DFT results

Formula, Symmetry, System, Theory, Remark, Theoretical electronic band gap [eV], measured
Sc4AlGaN6, Cmmm, -, DFT (PBE), -, 0.36, -
Ag4 O4 W1, No. 139, "(001) surface, 7.3 Å thick film", revTPSS, doubtful: the gap is so narrow that the bands may be crossed or inverted, 0.11, -
w-BN, No. 186, "(10-10) surface, 6.6 Å thick film", HSE06 hybrid DFT, -, 5.45, "bulk BN (phase not stated): band gap = 6.4 eV (300 K, indirect)"
Hf1 O8 Ti2 Zr1, No. 21, -, DFT (PBEsol), -, 2.24, -
Al1 N1, No. 216, "(110) surface, 9.3 Å thick film", LAK, -, 3.16, "bulk Al1 N1 (zincblende, F-43m): band gap = 5.4 eV (0 K)"
Ir1 S4 Ta1, No. 31, "atomically thin sheet, N = 2 layers", PBE0@PBE, "doubtful: the step to a band edge, which was taken from another method's bands, may not hold here", 1.75, -
O3 Pb1 S1, No. 11, -, DFT-LDA, -, 3.07, -
SnTe, R-3m, "sheet, 2 layers", HSEsol, "doubtful: the step to a band edge, which was taken from another method's bands, may not hold here", 0.38, "SnTe (ferroelectric distorted rock salt, 1 unit cell thick, Fm-3m): band gap = 1.5 eV (few layers, film, 0.63 nm, (001) face, 4.7 K, scanning tunneling spectroscopy)"
alpha-CdSO4, -, "(100) surface, 9.8 Å thick film", HSE06@PBE, -, 4.86, -
Cd1 S3 Te2 Zn4, No. 160, -, HSE06 hybrid DFT, -, 1.25, -
SrCaSbI, P4/mmm, "(110) surface, 13.2 Å film", PBE+D4, -, 0.38, -
Ga2 S3, No. 148, -, DFT (PBEsol), -, 0.34, "Ga2 S3 (monoclinic, Cc): band gap = 3.05 eV (single crystal, 300 K, thermoreflectance)"
SnGeSi14, Amm2, -, r²SCANh, -, 1.09, -
Ge2 Si2 Ti1 W1, No. 22, "(110) surface, 4.1 Å thick film", rev-vdW-DF2, -, 0.00, -
Hf3SiO8, C2/m, -, PW91, -, 2.75, -
Na1 O4 Ti1 W1, No. 156, "atomically thin sheet, N = 2 layers", PBE+D3(BJ), -, 0.00, -
Al2 As1 In1 P2, No. 156, "(11-20) surface, 8.0 Å thick film", DFT (PBEsol), -, 1.27, -
Ge1 Sb4 Sn1 Te8, No. 10, -, HSE06@PBE, "doubtful: the step to a band edge, which was taken from another method's bands, may not hold here", 0.42, -
Mo1 Sn2, No. 180, "(0001) surface, 4.9 Å thick film", DFT (PBEsol), -, 0.00, -
Hf1 O4 Sn1, No. 65, -, PBE0@PBE, -, 4.91, -
Pd2HgTe3, P-3m1, -, optB88-vdW, -, 0.00, -
Ba1 Mg2 N2, -, "(110)-cut slab, ~11 Å thick, indexed on the ordered crystal's axes, outermost Ba replaced by Sr", HSE06 hybrid DFT, -, 0.46, -
Al1 Ga3 In2 S2 Se4, -, atomically thin sheet, HSE06@PBE, -, 2.60, -
N8 Nb1 O8 Sb1 Ta6, No. 1, -, HSE06@PBE, -, 3.40, -